Sc5Sb4S [I4/m] was studied in r2SCAN, where its V/N equals 23.9 A^3/atom.

monoclinic Cd1 Mg4 O6 Zn1 [C2] was studied in HSE06, where its computed minimum direct energy gap equals 3.984 eV and its directional harmonic mean hole mass ⟨1/mh*⟩⁻¹ equals 0.890 m_0.

Within r2SCAN, monoclinic Cd2 In1 Na1 S4 [Cm] is found to have a formation enthalpy of -0.90 eV/atom.

Within HSE06, In4AlP3As2 [I-4m2] is found to have a computed Eg of 1.43 eV.

Within PBEsol, tetragonal ordered MgSnS0.5Te1.5 [P4mm] is found to have a V/N of 26.9 A^3/atom.

Within PET-OMat-S+D3(BJ) (machine-learned potential), monoclinic ordered InGaTe1.5Se1.5 [Cm] is found to have an incompressibility of 31 GPa.

Within r2SCAN, hexagonal As1 Mn1 Rh1 [P-62m] (moments aligned in the same direction) is found to have a density of states within about 0.2 eV of the Fermi energy of 0.621 states/eV per atom, a spin polarization P close to the Fermi level of -24.82 % and a max. atomic spin moment ms of 3.945 Bohr magnetons. When As1 Mn1 Rh1 (hexagonal Fe2P-type, P-62m) is measured, the ordered moment is 3.55 μB (for Mn, 6 K, neutron diffraction).

monoclinic S3 Sb3 Sc1 Te3 [Pm] was studied in rev-vdW-DF2 (remark: doubtful: the gap is so narrow that the bands may be inverted), where its electron effective mass equals 0.63 m_0.

rhombohedral Ba1 F6 Re1 [R-3m] was studied in PBEsol, where its G_VRH equals 22.32 GPa, its Hill Young's modulus EH equals 58.97 GPa, its C11 equals 82.49 GPa, its C12 equals 41.32 GPa, its C13 equals 33.99 GPa and its C33 equals 112.4 GPa.

monoclinic Co3 Mn5 Ni6 [Cm] was studied in PET-OMat-S (machine-learned potential), where its G_VRH equals 89.44 GPa, its Hill Young's modulus EH equals 208.1 GPa, its Poisson's ratio (Voigt–Reuss–Hill average) equals 0.164, its vL (polycrystal) equals 5.025 km/s, its S-wave velocity of the polycrystalline material equals 3.187 km/s and its θD from the mean sound velocity equals 471.8 K.

trigonal Ca3 O9 Sr1 Ta2 [P-3m1] was studied in PBEsol, where its formation enthalpy equals -2.95 eV/atom.

α-Fe2O3 [R-3c] (under +2.25% shear between [11-20] and [0001]) was studied in PBEsol+DMFT, where its computed Eg equals 3.96 eV. In experiments on unstrained Fe2O3 (hematite (alpha), R-3c), the band gap is 2.03 eV (powder, UV-vis diffuse reflectance).